DFT (PBE) run on tetragonal Ba1 Ca1 O6 Sn2 (P4/mmm) finished: mean atomic volume = 14 Å³/atom
r2SCAN meta-GGA run on trigonal Te (P3121) finished: mean atomic volume = 36 Å³/atom [measured: volume 33.94 Å³/atom (diffraction)]
MACE-MPA-0 (machine-learned potential) run on orthorhombic Cu1 Se1 Te1 V1 (Pmm2) (remark: doubtful: it relaxed to a cell whose proportions differ from the given one's by over 8%) finished: mean atomic volume = 25 Å³/atom
rVV10 run on WMoSTe3 (P3m1) finished: mean atomic volume = 24 Å³/atom
PET-OMat-S (machine-learned potential) run on NiAs-type CuSn (P63/mmc) finished: mean atomic volume = 19 Å³/atom [measured: volume 19.33 Å³/atom (diffraction)]
r2SCAN meta-GGA run on trigonal C5 Ge1 Si4 Sn2 (P3m1), +2.4% biaxial strain in the (10-10) plane finished: mean atomic volume = 14 Å³/atom
DFT (PBEsol) run on tetragonal Ga1 N8 Sc5 Y2 (P4/mmm) finished: mean atomic volume = 12 Å³/atom
r2SCAN meta-GGA run on rhombohedral Lu2 Zn17 (R-3m) finished: mean atomic volume = 15 Å³/atom [measured: volume 15.85 Å³/atom (diffraction)]
PET-OMAD-S (machine-learned potential) run on tetragonal Li3 Sb1 Te4 (I-42m) finished: mean atomic volume = 31 Å³/atom
CHGNet 0.3.0+D3(BJ) (machine-learned potential) run on rhombohedral As1 Cd2 Cl1 (R3m) (remark: doubtful: it relaxed to a cell whose proportions differ from the given one's by over 8%) finished: mean atomic volume = 28 Å³/atom
DFT (PBE) run on monoclinic Ge2 Si1 (C2/m) finished: mean atomic volume = 23 Å³/atom
WC run on hexagonal Mo1 Pt1 (P-6m2), -1% biaxial strain in the (0001) plane finished: mean atomic volume = 15 Å³/atom
DFT (PBE) run on SiGe (R3m), +1.6% biaxial strain in the (0001) plane finished: mean atomic volume = 23 Å³/atom
DFT (PBE) run on tetragonal Co1 Ru1 Si2 (P4/mmm) finished: mean atomic volume = 12 Å³/atom
PET-MAD-S 1.6 (machine-learned potential) run on monoclinic Ge1 Ni1 Pt1 Si1 (Pm), -2.4% biaxial strain in the (001) plane finished: mean atomic volume = 14 Å³/atom
MACE-MPA-0 (machine-learned potential) run on tetragonal Ag6 In1 Sn1 (P4/mmm), -3% biaxial strain in the (001) plane finished: mean atomic volume = 19 Å³/atom